DFT results

| crystal | symmetry | method | remark | result | lab value |
|---|---|---|---|---|---|
| ruthenium monoarsenide | No. 62 | r2SCAN+rVV10 | - | formation energy -0.32 eV/atom | - |
| HfNbSe | P4/nmm | a learned potential, on a structure that the potential relaxed and DFT didn't | - | volume by a learned potential, on a structure that it relaxed and DFT didn't 19.97 Å³ per atom; formation energy by a learned potential, on a structure that it relaxed and DFT didn't -0.908 eV per atom; energy above rivals by a learned potential, on a structure that it relaxed and DFT didn't 47 meV per atom | - |
| CoSc3C4 | No. 71 | r²SCAN | - | volume 11.0 Å³/atom | volume 11.11 Å³/atom (293 K, diffraction) |
| BePdMn | No. 123 | r²SCAN | - | largest atomic moment 3.95 μB; magnetisation 0.00 T; size of the spin polarisation at Fermi level 0.00 %; lead of parallel spins over the best other order -144 meV per magnetic atom | - |
| GaZnFeGe | No. 14 | r²SCAN | the magnetic order is undecided | net magnetic moment 0.00 μB/atom | - |
| ZrSi2N4 | No. 148 | r²SCAN | - | density 4.00 g/cm³; cohesive energy 6.26 eV/atom | - |
| Pt4CuSb3 | P4/mmm | r2SCAN+rVV10 | - | density 11.59 g/cm³; energy above competing phases 220 meV/atom; cohesive energy 4.77 eV/atom; states at Fermi level 0.74 per eV per atom | - |
| TiMn3N3 | No. 129 | r²SCAN | - | formation energy -0.97 eV/atom | - |